According to r2SCAN+rVV10, BaPb2(PF6)F5 (space group P-1) has a calculated minimum direct band gap of 5.78 eV. According to GGA-PBEsol, TiNbW2O8 (space group Cm) has an average volume per atom of 10.9 Å3/atom. At the r²SCAN level, Y2Ni17 (space group R-3m) shows a calculated density of 8.38 g/cm³, an E_compound − E_competing phases of 16 meV/atom, an E_coh per atom of 4.77 eV atom⁻¹ and an electronic density of states at the Fermi level N(E_F) of 1.04 per eV per atom. When Y2Ni17 (P63/mmc) is measured, the density is 8.126 g/cm³ (from lattice constants). At the r²SCAN level, BaLuAcHfO6 (space group R3) shows a magnetization M of 0.00 μB per atom. According to r²SCAN, KAg(CO3)F (space group Pmc21) has an average volume per atom of 14.6 Å3/atom. According to r2SCAN+U, RbCrHfF7 (space group Amm2) has a formation energy from the elements of -3.48 eV atom⁻¹. According to r2SCAN+U, Mg2MnO3 (space group P-3m1) has a calculated density of 4.25 g/cm³. At the r²SCAN level, Ba4Ta2O9 (space group P321) shows an average volume per atom of 16.8 Å3/atom. When Ba4Ta2O9 (P63/m) is measured, the volume is 17.83 Å³/atom (diffraction). According to r2SCAN+rVV10, double perovskite Cs2AgAuCl6 (space group I4/mmm) has a calculated density of 4.57 g/cm³, an E_compound − E_competing phases of -16 meV/atom and an E_coh per atom of 3.02 eV atom⁻¹. According to GGA-PBE, CaC2-type YC2 has a calculated density of 4.48 g/cm³, an E_compound − E_competing phases of 63 meV/atom, an E_coh per atom of 6.85 eV atom⁻¹ and an electronic density of states at the Fermi level N(E_F) of 0.26 per eV per atom. As measured, YC2 (I4/mmm) has a density of 4.58 g/cm³ (X-ray density) and a cohesive energy of 6.81 eV per atom (tetragonal, atomization energy from thermochemical data at 298 K). At the r2SCAN+U+rVV10 level, WF4 (space group Fmmm) shows an average volume per atom of 12.5 Å3/atom. At the G0W0@r2SCAN level, Cs3SbS3 (space group R3m) shows a calculated direct–fundamental quasiparticle gap difference (G₀W₀, electron–hole interaction neglected) of 0.07 eV. At the r2SCAN+rVV10 level, tavorite-type Fe(SO4)(OH) shows a magnetization M of 0.00 μB per atom. At the HSE06 level, TlSnI3 (space group R3c) shows a calculated electronic band gap of 1.64 eV. At the r2SCAN+rVV10 level, (H3O)Cl·H2O (space group P2_1) shows a magnetization M of 0.00 μB per atom. According to r2SCAN+rVV10, CsMgSb (space group P6_3/mmc) has an average volume per atom of 40.3 Å3/atom. According to GGA-PBE, Cs2ZrF6 (space group P-3m1) has an average volume per atom of 21.1 Å3/atom. When Cs2ZrF6 (P-3m1) is measured, the volume is 19.81 Å³/atom (diffraction). According to r2SCAN+U, Li5Fe2Al3O10 (space group C2/m) has a B_0 of 145 GPa. According to r²SCAN, LiPbInO4 (space group Imma) has a calculated density of 6.88 g/cm³, an E_compound − E_competing phases of 11 meV/atom and an E_coh per atom of 4.13 eV atom⁻¹. At the r²SCAN level, ZnGe2P2 (space group I4_1/amd) shows a calculated density of 4.40 g/cm³, an E_compound − E_competing phases of 51 meV/atom and an E_coh per atom of 3.38 eV atom⁻¹. According to r2SCAN+U, Ba2NiTeO6 (space group R-3m) has a calculated density of 6.61 g/cm³ and an E_compound − E_competing phases of -44 meV/atom. At the r²SCAN level, BaSrNbMoO6 (space group F-43m) shows a volume magnetization μ_0M of 0.00 T, a magnitude of the spin polarisation of the Fermi-level density of states of 0.0 % and an energy of the lowest non-ferromagnetic order relative to the ferromagnetic state of -183.6 meV per magnetic atom. According to GGA-PBE, Hf2Nb2C2Te3 (space group P-6m2) has a calculated density of 8.46 g/cm³, an E_coh per atom of 6.19 eV atom⁻¹ and an electronic density of states at the Fermi level N(E_F) of 0.14 per eV per atom. According to r²SCAN, AgTiF5 (space group C2) has a calculated density of 3.79 g/cm³ and an E_coh per atom of 4.65 eV atom⁻¹. According to a learned potential, harmonic, on a structure that the potential relaxed and DFT didn't, Au2Sc3F15 (space group P-1) has a lowest Γ-point optical phonon frequency from a machine-learned potential (negative if imaginary) of 32 cm^-1, a highest zone-centre mode wavenumber from an ML force field neglecting LO/TO splitting of 664 cm^-1, a lowest phonon frequency at cell-doubling wavevectors from a machine-learning potential (negative if imaginary) of 10 cm^-1, a largest imaginary phonon frequency from a machine-learning potential (given as negative, 0 if none) of 0 cm^-1, a highest phonon frequency from a machine-learned interatomic potential of 683 cm^-1 and a ⟨ω_ph⟩ (ML potential) of 288 cm^-1. According to r²SCAN, ScMnB4 (space group P6/mmm) has a calculated density of 4.50 g/cm³, an E_coh per atom of 5.97 eV atom⁻¹ and an electronic density of states at the Fermi level N(E_F) of 0.273 per eV per atom. At the r²SCAN level, Ca2Fe2VO8 (space group P1) shows a formation energy from the elements of -2.40 eV atom⁻¹. According to r²SCAN, CuS2 (space group Pnnm) has a magnetization M of 0.00 μB per atom. According to r²SCAN, ScAu8 (space group I4/mmm) has a formation energy from the elements of -0.27 eV atom⁻¹. According to HSE06, MgFeGaTe4 (space group Pm) has a calculated electronic band gap of 0.99 eV. At the GGA-PBE level, BaAuF (space group P2_1/m) shows an average volume per atom of 25.5 Å3/atom. At the GGA-PBE level, PbBeSiO4 (space group Cc) shows a calculated density of 5.73 g/cm³, an E_compound − E_competing phases of -10 meV/atom and an E_coh per atom of 5.72 eV atom⁻¹.